Calculated properties

Task: estimate the r2SCAN+D4 result for antifluorite Li2S.
Answer: lattice constant a 5.671 Å
When it is measured, a = 5.723 Å (diffraction).

Task: estimate the MS2 result for Na2O2 (P-62m).
Answer: lattice constant a 6.164 Å and cell parameter along the c axis 4.437 Å
In the lab, it shows a = 6.22, c = 4.47 Å (diffraction).

Task: estimate the GGA-PBEsol result for Na3Sn2ClF6 (R-3c).
Answer: lattice constant a 5.716 Å and cell parameter along the c axis 43.023 Å
Experiment gives Na3Sn2ClF6 (R-3c) a = 5.741, c = 43.503 Å (296 K, X-ray diffraction).

Task: estimate the PBE0 result for Cs3Cu2I5 (Pnma).
Answer: lattice constant a 10.382 Å, b 11.776 Å and cell parameter along the c axis 14.729 Å
Measurements on Cs3Cu2I5 (Pnma) find a = 10.174, b = 11.653, c = 14.362 Å (diffraction, on the paper's own axes).

Task: estimate the MS2 result for nickelphosphide (Ni3P).
Answer: lattice constant a 8.850 Å and cell parameter along the c axis 4.308 Å
Experiment gives it a = 8.952, c = 4.388 Å.

Q: What does vdW-DF2 give for Heusler Rh2CuSn (Fm-3m)?
A: The lattice constant a is 6.405 Å.
In experiments on it, a = 6.146 Å (diffraction).

Q: What does HSE06+D3 give for CeOs4P12 (Im-3)?
A: The lattice constant a is 7.963 Å.
Experiment gives it a = 8.063 Å (X-ray diffraction).

Task: estimate the revTPSS result for Sc2Co (I4/mcm).
Answer: lattice constant a 6.245 Å and cell parameter along the c axis 5.564 Å
When it is measured, a = 6.377, c = 5.618 Å (diffraction).